Computed values

Ti2GaN [#194]; PBE0; cell volume per atom 12.7 Å³/atom
TlAgTe2 [#119]; r2SCAN+rVV10; cell volume per atom 29.1 Å³/atom [measured: volume 29.23 Å³/atom (diffraction)]
Tl2CeP2S7 [P21/c]; MS2; cell volume per atom 26.2 Å³/atom [measured: volume 25.06 Å³/atom (175 K, diffraction)]
tetragonal Mn2Sb [P4/nmm]; revPBE+D3; cell volume per atom 15.6 Å³/atom [measured: volume 18.17 Å³/atom (diffraction)]
CuAl2O4 [Fd-3m]; r2SCAN0; cell volume per atom 9.2 Å³/atom [measured: volume 9.33 Å³/atom (diffraction)]
NaVSi2O6 [C2/c]; rev-vdW-DF2; cell volume per atom 10.8 Å³/atom [measured: volume 10.67 Å³/atom (diffraction)]
7M weberite calcium pyrotantalate; revPBE; cell volume per atom 13.5 Å³/atom [measured: Ca2Ta2O7 (Fd-3m): volume 12.67 Å³/atom (diffraction)]
NdIr2 [#227]; r2SCAN+rVV10; cell volume per atom 18.4 Å³/atom [measured: volume 18.33 Å³/atom (diffraction)]